Computed values

Au4PbBi (F-43m, No. 216) / DFT (PBEsol) / calculated band gap 0.00 eV
YFeO3 (Pm-3m), on the lattice of YAlO3 / r2SCAN meta-GGA / calculated band gap 0.00 eV [experiment: YFeO3 (Pnma): band gap 2.6 eV (n-type electrode)]
Mn5Si3-type Zr5Si3 (P6_3/mcm, No. 193) / DFT (PBE) / calculated band gap 0.00 eV [experiment: band gap 0 eV (a metal, no gap)]
MgZnO2 (P3m1, No. 156) / WC / calculated band gap 1.63 eV [experiment: MgZnO2 (alloy, P63mc): band gap 4.5 eV (film)]
SrHfO3 (Amm2), at 10 GPa / DFT (PBE) / calculated band gap 3.86 eV [experiment: SrHfO3 (cubic perovskite, Pm-3m) at ambient pressure: band gap 6.1 eV]
LaY2ScO6 (P3m1) / HSEsol / calculated band gap 5.09 eV
PbSi5C6 (P3m1), -2.4% biaxial strain in the (0001) plane / GFN1-xTB (tight binding) / calculated band gap 1.32 eV
C49-titanium disilicide / SCAN / calculated band gap 0.00 eV [experiment: band gap 0 eV (C49, metallic, no gap)]